Formula; Space group; System; Functional; Remark; Result; observed
BaGe (barium monogermanide); P6₃/mmc; relaxed from the NiAs structure type; r2SCAN; -; "density of states within about 0.2 eV of the Fermi level 0.886 states/eV per atom; mean Fermi velocity 4.608 10⁵ m/s; energy relative to the Cmcm structure 593.0 meV/atom"; -
KMgLuN2; P-4m2; at 3 GPa; mBJ; -; computed smallest direct gap 3.570 eV; -
AuSb₂ (gold diantimonide); Fm3̄m; -; PBE+D3(BJ); -; computed band gap 0.00 eV; AuSb2 (Pa-3): band gap 0 eV (a metal, no gap)
ordered MgS₀.₅Te₀.₅; P3m1; +1% (112̄0) biaxial strain; MACE-MPA-0+D3(BJ) (machine-learned potential); without LO-TO splitting; highest zone-center phonon 331 cm⁻¹; -
ScGaAl₂N₄; P4̄2m; +0.75% shear, axes [001] and [100]; PBEsol; -; "energy relative to the unstrained cell 0.222 meV/atom; shear stress 0.824 GPa"; -
ReSSe; P6₃mc; -; PBE; -; density of states within about 0.2 eV of the Fermi level 0.715 states/eV per atom; -
Al2GaSb2As; P3m1; -; PBEsol; -; "density 4.534 g/cm³; mean distance to the nearest neighbour 2.558 Å; lattice constant a 4.245 Å; lattice constant c 10.37 Å; mean distance from the Sb site to its 4 nearest neighbours 2.633 Å"; -
B2 nickel monoaluminide; -; -; PBEsol; -; volume 11.7 Å³ per atom; volume 11.96 Å³/atom (diffraction)
LaPtGe; I4₁md; -; PET-OMat-S (machine-learned potential); -; formation energy -1.10 eV per atom; -
ScPb2BiO6; Amm2; -; PBE; -; formation energy -1.55 eV per atom; -
Li₂Cl₃; R3̄c; -; LDA; -; density of states within about 0.2 eV of the Fermi level 1.017 states/eV per atom; -
Ru₂NiAl₃; Pmmm; -; PBEsol; -; density of states within about 0.4 eV of the Fermi level 0.373 states/eV per atom; -
WSSe; P3̄m1; -; vdW-DF-cx; -; formation energy -0.84 eV per atom; -
AlInSeTe2; -; sheet, on the lattice of SbInSeTe2; PBEsol; doubtful; work function 5.63 eV; -
BaSr₂Sn₃O₉; P4/mmm; -; PBEsol; -; formation energy -2.32 eV per atom; -
wurtzite boron arsenide; -; -; PBEsol; -; computed band gap 1.02 eV; BAs (zincblende, F-43m): band gap 1.82 eV